Computed values

Compound; Symmetry; Case; Functional; Result; measured
Ta2Ti3N5; P-6m2; -; r²SCAN; cell volume per atom 10.2 Å³/atom; -
In2LuAlSe6; R3; -; r²SCAN; formation energy from the elements -1.04 eV atom⁻¹; -
Al6PAs5; P-4m2; -; r²SCAN; hole effective mass mh* harmonically averaged over directions 0.284 m₀; -
K2PbSeSO8; R3m; -; r²SCAN+rVV10; hole effective mass mh* harmonically averaged over directions 2.837 m₀; -
Zr8CN; Fm-3m; -; HSE; "ν (Hill average) 0.275; vL (polycrystal) 5.973 km/s; transverse elastic wave velocity in the polycrystal 3.330 km/s; Debye temperature ΘD from the average sound velocity 412.1 K"; -
Mg3ZnSe4; Amm2; -2% biaxial strain in the (010) plane; HSE; computed minimum direct energy gap 3.234 eV; -
SiO2; P1; -; GGA-PBEsol; εs 3.5; SiO2 (amorphous): static permittivity 3.9 (298 K)
In4AlAs3Sb2; R3m; -0.75% biaxial strain in the (0001) plane; r²SCAN; "a 4.351 Å; unit-cell edge length c 54.21 Å; mass per unit volume 5.351 g/cm^3; ⟨dNN⟩ 2.648 Å; shortest bond length from As to its first coordination sphere 2.601 Å; maximum first-shell As–neighbour separation r_max 2.659 Å"; -
BeZn3S4; P-4m2; -; r²SCAN; formation energy from the elements -1.03 eV atom⁻¹; -
Y4Rh4PbSi3; I4mm; -; r²SCAN+SOC; cell volume per atom 19.9 Å³/atom; -
Ca2In3Sn; Cm; -; GGA-PBEsol; "density of electronic states g(E) within roughly 0.2 eV on either side of the Fermi level 0.401 states/eV per atom; intraband plasma frequency ωp (isotropic average) 3.816 eV; direction-averaged ρλ 22.14 10⁻¹⁶ Ω m²"; -
CsAcSSe; R3m; -; MGGAC; computed electronic band gap 3.46 eV; -
W3Hg; Pm-3n; on the lattice of Ta3Hg; GGA-PBEsol; density of electronic states g(E) within roughly 0.2 eV on either side of the Fermi level 0.422 states/eV per atom; -
Zr5Co; P4/mmm; -; r²SCAN; density of electronic states g(E) within roughly 0.2 eV on either side of the Fermi level 1.054 states/eV per atom; -
SnSi3; Pmmn; -1.5% biaxial strain in the (010) plane; HSE; "maximum first-shell Sn–neighbour separation r_max 2.591 Å; lattice strain perpendicular to the (010) planes 0.836 %"; -
ScTiAg8; P4/m; -; OFR2; cell volume per atom 16.8 Å³/atom; -
Rb2InSbI6; R3; at 1 GPa; HSE; computed electronic band gap 0.68 eV; -
Zr4In2BN; P-3m1; -; MACE-MPA-0 (machine-learned potential); "elastic constant C44 59.49 GPa; ν (Hill average) 0.295; vL (polycrystal) 5.161 km/s; transverse elastic wave velocity in the polycrystal 2.784 km/s; Debye temperature ΘD from the average sound velocity 350.8 K"; -
TiNbSe4; P2/m; -; HSE06+D3(BJ); cell volume per atom 20.0 Å³/atom; -
LiBa4B3N6; Im-3m; -; SevenNet-l3i5 (machine-learned potential); cell volume per atom 17.8 Å³/atom; -
MgZn4STe4; I-4; -; PBE0-1/3; computed electronic band gap 3.62 eV; -
Li2CdSnS3Se; Cm; -; HSE; computed electronic band gap 2.69 eV; -
Nb3Rh; P4/mmm; -; DFT-LDA; cell volume per atom 16.1 Å³/atom; Nb3Rh (Pm-3n): volume 16.73 Å³/atom (diffraction)
Zr2AgIn; Cmmm; -; SG4; density of electronic states g(E) within roughly 0.4 eV on either side of the Fermi level 0.779 states/eV per atom; -